Computed values

Q: What does r²SCAN give for Hf4ZnGa11 (P4mm)?
A: The E_f is -0.41 eV per atom.

Q: What does r²SCAN give for orthorhombic perovskite SrRhO3?
A: The E_f is -1.83 eV per atom.

Task: estimate the r²SCAN result for a (110)-oriented Y4C5 surface (Pbam).
Answer: r2SCAN energy change on adsorption of H2 without dissociation -0.24 eV

Q: What does the study of a defect (r²SCAN, against HSE06's band edges) give for interstitial Fe in Mg2GeO4 (Fd-3m)?
A: The defect formation energy for a midgap Fermi level, minimized over the allowed atomic chemical potentials is 3.68 eV and the ΔE_f of the interstitial (E_F at mid-gap, μ of the pure element) is 3.66 eV.

Q: What does learned potential, on a structure that it relaxed and DFT didn't give for a (11-21)-oriented Hf3Cu4Ge2 surface (P-62m)?
A: The CO adsorption energy from a machine learning potential (structure relaxed with that potential, not DFT) is -1.82 eV.

Q: What does band alignment in G0W0 (on r²SCAN's bands) give for a (110) slab of beryllium telluride (BeTe) (F-43m)?
A: The G0W0 ionization potential is 6.40 eV and the G0W0 electron affinity is 3.17 eV.

Q: What does r²SCAN+rVV10 give for monoclinic FeAsO4 (P21/c)?
A: The D_calc is 4.38 g/cm³, the formation energy with respect to competing phases is 29 meV per atom and the atomisation energy per atom is 4.70 eV per atom.
Measurements on it find a density of 4.32 g/cm³ (monoclinic, single crystal, specific gravity).

Q: What does r²SCAN+U give for kagome-staircase nickel orthovanadate (remark: the magnetic order is undecided)?
A: The magnetization M is 0.15 μB/atom.

Task: estimate the r²SCAN+U+rVV10 result for KFeCl4 (Pnna).
Answer: shear modulus μ 6 GPa and Young modulus 17 GPa

Q: What does r²SCAN give for a (310)-oriented Hf4TiC5 surface (I4/m)?
A: The WF is 4.22 eV.

Q: What does r²SCAN give for a (100)-oriented Pd6CuTe surface (Fm-3m)?
A: The surface energy is 1.23 J m-2.

Task: estimate the r²SCAN result for a (0001)-oriented Ta4AlC3 MAX phase surface (remark: on the Al side of (0001), with the saddle 0.52 eV below the gas).
Answer: NH3 dissociation barrier starting from the gas-phase molecule at the r2SCAN level 0.00 eV

Task: estimate the r²SCAN+rVV10 result for CdI2-type manganese iodide.
Answer: V/N 33.4 Å^3/atom

Q: What does r²SCAN+U+rVV10 give for MnV2O5 (Cmcm)?
A: The maximum on-site magnetic moment is 3.92 μB, the μ_0M is 0.00 T and the energetic preference for ferromagnetism over the lowest-lying alternative ordering is -13 meV per magnetic atom.

Q: What does HSEsol give for Mg4HgCd11Te16 (I-42m)?
A: The E_f is -0.64 eV per atom.

Task: estimate the r²SCAN+rVV10 result for BiSb7Te12 (C2/m).
Answer: bulk modulus K 31 GPa

Task: estimate the r²SCAN result for BaLa2In2O7 (P4_2/mnm).
Answer: V/N 15.3 Å^3/atom
As measured, it has a volume of 15.18 Å³/atom (diffraction).

Task: estimate the r²SCAN result for the (112) surface of Ni2MnGa (I4/mmm).
Answer: E_ads(H) from r2SCAN -0.80 eV, E_ads(O) from r2SCAN -0.38 eV and E_ads(H) − E_ads(O) (r2SCAN) -0.42 eV

Q: What does r²SCAN give for monoclinic indium vanadate (C2/m)?
A: The crystal elongation from the Wulff construction is 1.56, the flatness of the crystal's equilibrium form is 1.03, the area fraction of the dominant facet family in the Wulff shape is 75 %, the average surface energy of the equilibrium crystal shape is 0.511 J m-2, the 5 nm particle formation energy is -2.190 eV per atom and the sphericity of the equilibrium crystal shape is 0.78.

Task: estimate the GGA-PBEsol result for Zr4GaC3 (P6_3/mmc).
Answer: magnetization M 0.00 μB/atom

Q: What does HSE06+D3 give for Sr3Bi2Se6 (Cmcm)?
A: The calculated bandgap energy is 2.16 eV.

Task: estimate the r²SCAN result for the (101) surface of NaLi2In6 (Immm).
Answer: surface energy 0.41 J m-2

Q: What does r²SCAN give for Sn3Te4 (R-3m)?
A: The D_calc is 6.27 g/cm³, the formation energy with respect to competing phases is -2 meV per atom, the atomisation energy per atom is 2.91 eV per atom and the N(E_F) is 0.51 per eV per atom.

Task: estimate the r²SCAN result for a (001)-oriented KNdPdO3 surface (C2/m) (remark: 4f levels left out).
Answer: ionisation energy 2.48 eV